Calculated properties

According to r2SCAN, SrMg9Zn2 in No. 141 has a volume of 23 Å³/atom. At the r2SCAN level, Zr2Au2In in No. 127 shows a volume of 21 Å³/atom. At the r2SCAN level, HfAu4Zn2 in No. 166 shows a volume of 18 Å³/atom. At the r2SCAN level, FeIr2 in No. 63 shows a volume of 14 Å³/atom. At the r2SCAN level, Nb2V3Si4 in No. 14 shows a volume of 14 Å³/atom. According to r²SCAN+U, Na2BaFeV2O8 in No. 12 has a volume of 14 Å³/atom. Experimentally, Na2BaFeV2O8 (P-3m1) has a volume of 13.65 Å³/atom (293 K, diffraction). According to r2SCAN, Mg2MnRh5B2 in No. 127 has a volume of 13 Å³/atom. According to r2SCAN, PrCoSb2 in No. 129 has a volume of 24 Å³/atom. At the r2SCAN level, NbV3W4 in No. 123 shows a volume of 15 Å³/atom. At the r²SCAN+rVV10 level, Mn5Te8 in No. 164 shows a volume of 26 Å³/atom. At the r²SCAN+rVV10 level, NH4Au(SCN)2 in No. 15 shows a volume of 14 Å³/atom. Measurements on it find a volume of 14.14 Å³/atom (150 K, diffraction). At the r2SCAN level, NaLi2HfF8 in No. 82 shows a volume of 11 Å³/atom. At the r2SCAN level, TiPd5Sb in No. 123 shows a volume of 17 Å³/atom. According to r²SCAN+rVV10, C13H10Cl2O3 in P-1 has a volume of 10 Å³/atom. According to r²SCAN+rVV10, C15H16O2 in No. 4 has a volume of 8 Å³/atom. According to r²SCAN+U, Ag2NiSnF8 in No. 10 has a volume of 15 Å³/atom. According to r2SCAN, Sc5HfGa6 in No. 71 has a volume of 19 Å³/atom. According to r2SCAN, LaY2S3 in Immm has a volume of 23 Å³/atom. At the r2SCAN level, ZrTi4Ga2 in No. 65 shows a volume of 18 Å³/atom. At the r2SCAN level, Mg4MnN4 in No. 2 shows a volume of 11 Å³/atom. At the r²SCAN+rVV10 level, Cs2Hg2GeBr4 in No. 139 shows a volume of 33 Å³/atom. According to r²SCAN+rVV10, YSeI in No. 59 has a volume of 35 Å³/atom. According to r2SCAN, Zn2P2S7 in C2 has a volume of 22 Å³/atom. At the r2SCAN level, Y3GaOS in No. 11 shows a volume of 23 Å³/atom. According to r2SCAN, TiNb15 in No. 221 has a volume of 18 Å³/atom. At the r2SCAN level, FeSiB in No. 12 shows a volume of 10 Å³/atom. At the r²SCAN+U+rVV10 level, Tl3V2Br9 in No. 194 shows a volume of 30 Å³/atom. According to r2SCAN, V4Si2C in Pbam has a volume of 12 Å³/atom. According to r²SCAN+U+rVV10, RbCdNiCl6 in No. 5 has a volume of 28 Å³/atom. According to r²SCAN+rVV10, Fr2AsCl5 in No. 107 has a volume of 35 Å³/atom. According to r2SCAN, Ag6Cl5F in C2/m has a volume of 20 Å³/atom. According to r2SCAN, In8GaSn6 in R-3 has a volume of 28 Å³/atom.